DFT-HSE06 predicts that sodium yttrium indium sulfide (NaY2InS4) (P2/m, no. 10) has a calculated E_gap of 1.23 eV. In experiments on Be2SiO4 (R-3), the band gap is 8.5 eV (single crystal, 300 K, estimate from VUV reflection and luminescence excitation spectra). DFT-HSE06 gives beryllium silicate (Pmn21, no. 31) a calculated E_gap of 8.13 eV. r2SCAN0 gives rubidium sodium zirconium fluoride (RbNaZrF6) (C2/m, no. 12) a calculated E_gap of 9.62 eV. DFT-HSE06 gives MnFeAsTe (Pmm2) a calculated E_gap of 0.16 eV. DFT-HSE06 gives copper mercury gallium telluride (CuHg2GaTe4) (I-42m, no. 121) a calculated E_gap of 0.59 eV. DFT-HSE06 gives Mg4Sb2S (I-4m2) a calculated E_gap of 1.82 eV. DFT-HSE06 predicts that barium strontium iodide (BaSrI4) (P2/m, no. 10) has a calculated E_gap of 4.41 eV. DFT-r2SCAN predicts that Na2S (P21/m) has a calculated E_gap of 2.76 eV. DFT-r2SCAN gives nickel manganese niobium oxide (Ni2MnNbO6) (P1, no. 1) a calculated E_gap of 1.06 eV. DFT-HSE06 predicts that Ba2HSb (P4/nmm, no. 129) has a calculated E_gap of 1.19 eV. GW (G₀W₀@r2SCAN) gives LaPS (Pnma, no. 62) (start: r²SCAN) a calculated E_gap of 0.90 eV. DFT-PBE gives iron cobalt boride (FeCo2B) (Pnma, no. 62) a calculated E_gap of 0.00 eV.